orthorhombic Ag₂RaGeS₄ in I222 / r2SCAN+rVV10 / K0 43 GPa
triclinic YBiSc₂B₄O₁₂ (1 0 1) in P1̄ / r²SCAN / surface formation energy 0.82 J/m2
triclinic Zn₄Cd₄SeS₇ in P1 / r2SCAN+rVV10 / magnetic moment per atom 0.00 μB/atom
TlLa7GaAl7O24 in R3, (10-11) surface / r²SCAN (remark: may be polar) / surface formation energy 1.55 J/m2
orthorhombic Sc₄Cs₅O₈ in Cmmm / r2SCAN+rVV10 / K0 12 GPa
tetragonal BeSiSb₂ in I4̄2d / r2SCAN+rVV10 / ΔHf 0.04 eV atom⁻¹
cubic TiNa₈As₄ in Fd3̄m / r²SCAN / theoretical density 2.74 g cm⁻³ / E_compound − E_competing phases -61 meV/atom / cohesive energy 2.59 eV atom⁻¹
CoNi2Si6 in P-3m1, (0001) surface / r²SCAN (remark: on (0001), O next to Si, H to Ni and Si) / E_ads(dissociated H₂O, adjacent fragments, r2SCAN) -0.91 eV
hexagonal CuCeSi in P6₃/mmc / r²SCAN (remark: the magnetic order is undecided) / largest local moment 0.93 μ_B / saturation magnetisation μ_0M_s 0.20 T / magnitude of the spin polarization at the Fermi level 78 % / magnetic energy difference ΔE = E_other − EFM (lowest-energy other order) 7 meV per magnetic atom [experimental value: ordered moment 1.25 μB (polycrystal, for Ce, 2.5 K, neutron powder diffraction), net moment 0.4 μB/atom (roughly, extrapolated to zero field, at 4.2 K, by high-field magnetisation, on a powder)]
hexagonal Sc₄Au₃AgO₈ in P6₃/mmc / HSE / magnetic moment per atom 0.00 μB/atom
C15 Co₂Nb / r²SCAN / ΔHf -0.07 eV atom⁻¹ [experimental value: formation enthalpy -13.7 kcal/mol (298 K)]
BeGa2Se4 in Pmn21 / r2SCAN+rVV10 / theoretical density 4.93 g cm⁻³ / E_compound − E_competing phases 6 meV/atom / cohesive energy 3.73 eV atom⁻¹
rhombohedral Y₂Cs₃I₉ in R3̄c / r²SCAN / theoretical density 4.29 g cm⁻³ / E_compound − E_competing phases -1 meV/atom / cohesive energy 3.28 eV atom⁻¹
Ti4CuAu3 in Pmm2 / GGA-PBEsol / magnetic moment per atom 0.00 μB/atom
monoclinic SnTi₃Pb₂Ba₆O₁₈ in Cm / G0W0 with spin-orbit coupling / computed electronic band gap 2.05 eV
Na2MgSnSe4 in I-42m / HSE / computed minimum vertical gap between the valence and conduction bands 2.74 eV
orthorhombic WLaN₃ (1 1 0) in Pna2₁ / r²SCAN / surface formation energy 1.48 J/m2
rhombohedral Eu₂La in R3̄m / r2SCAN+rVV10 / elastic shear modulus 13 GPa / Young's modulus 30 GPa
rhombohedral Zr₄SrCN₄ in R3̄m / r²SCAN / theoretical density 6.54 g cm⁻³ / E_compound − E_competing phases 0 meV/atom / cohesive energy 6.76 eV atom⁻¹ / density of states at the Fermi level 0.21 per eV per atom
triclinic AlBi₂YSr₄O₁₂ in P1̄ / G0W0 with the Bethe-Salpeter equation (from r2SCAN) (remark: estimated for the indirect exciton, with the direct one at 3.14 eV) / computed G0W0+BSE optical gap 3.03 eV
PtSbI in P-1 / r2SCAN+rVV10 / ΔHf -0.34 eV atom⁻¹
orthorhombic Al₂MgTe₄ in Aem2 / r2SCAN+rVV10 / theoretical density 4.34 g cm⁻³ / E_compound − E_competing phases 14 meV/atom / cohesive energy 3.43 eV atom⁻¹
rhombohedral Al₂Ba₂Si₂O₈Te (0001) in R3̄ / r²SCAN (remark: may be polar) / surface formation energy 1.37 J/m2
InAlSb2 in P-4m2 / r2SCANh / computed electronic band gap 1.43 eV